At the HLE16 level, Li₉NO₃ in Pm-3m shows an extinction coefficient k at 193 nm of 0.390, a n_avg (long-wavelength limit, mean over directions) of 1.716 and an optical birefringence (extraordinary minus ordinary) of 0.000.

According to r2SCAN meta-GGA, Sr2Zn3Ga4Pb in P-4m2 has an average volume per atom of 21.9 Å³/atom.

According to r2SCAN meta-GGA, Cd₅ZnSe₅Te in Pmm2 has an average volume per atom of 28.8 Å³/atom.

At the r2SCAN+SOC level, Rb₃K₂AuSb₂ in R-3m shows a ΔHf of -0.61 eV per atom.

At the r2SCAN meta-GGA level, MgNiC₂O₆ in R-3 shows a net magnetization of 0.20 μB/atom.

According to r2SCAN meta-GGA, Nb2Ir3Ru3 in P-3m1 has a computed VBM–CBM gap of 0.00 eV.

According to r2SCAN+D3(BJ), C₆H₁₆O₄P₂ in P-1 (at p = 2 GPa) has an average volume per atom of 7.8 Å³/atom. Experiment gives C6H16O4P2 (P-1) at ambient pressure a volume of 9.21 Å³/atom (294 K, diffraction).

According to DFT (PBEsol), Y₂Co₂CSn₂ in C2/m has an electronic density of states near the Fermi level (within about 0.2 eV) of 0.613 states/eV per atom.

According to r2SCAN meta-GGA, Ir₇Al₃ in C2/m (-2% biaxial strain parallel to (010)) has a unit-cell edge length a of 13.17 Å, a b of 4.170 Å, a unit-cell parameter c of 5.157 Å, a mass density of 17.34 g/cc, a mean nearest-neighbour distance of 2.499 Å and a d_min(Ir–first shell) of 2.472 Å.

According to AM05, Cu₂Cr₃SbSe₈ in R-3m (magnetic moments in a 120° arrangement) has a maximum local spin moment of 2.907 μB and a magnetic energy difference ΔE vs. the FM-start calculation of 68.06 meV per Cr atom.

At the HSE06 hybrid DFT level, silver tetracyanoborate in P-43m shows an effective mass of electrons of 2.37 mₑ.

According to HSE06 hybrid DFT, Ac2SeTeH2 in P-3m1 (on the lattice of Ac2SeTeF2) has an elastic stiffness coefficient c33 of 91.33 GPa, an elastic stiffness coefficient c44 of 36.94 GPa, a ν_VRH of 0.203, a polycrystalline P-wave velocity of 3.669 km s⁻¹, a polycrystalline shear wave velocity of 2.239 km s⁻¹ and a Debye temperature from elastic constants of 253.0 K.

According to GW (G0W0 from PBEsol), alpha-alane (aluminium hydride) (at p = 5 GPa) has a computed VBM–CBM gap of 4.58 eV. When AlH3 (R-3c) at ambient pressure is measured, the optical gap is 3.72 eV (powder, UV-vis diffuse reflectance absorption edge).

At the HISS level, Cr₃Au₅ in Cmmm (at p = 6 GPa) (remark: not the ground state) shows a net magnetization of 1.71 μB/atom.

According to MACE-MPA-0 (machine-learned potential), Al2GeS in I-42d has a polycrystalline shear modulus in the Voigt-Reuss-Hill approximation of 23.62 GPa, a Hill Young's modulus EH of 63.75 GPa, an elastic stiffness coefficient c11 of 92.40 GPa, an elastic stiffness coefficient c12 of 63.96 GPa, an elastic stiffness coefficient c13 of 58.49 GPa and an elastic stiffness coefficient c33 of 89.40 GPa.

According to MACE-MPA-0+D3(BJ) (machine-learned potential), LiZnInSe₃ in Cm has a ΔHf of -0.81 eV per atom.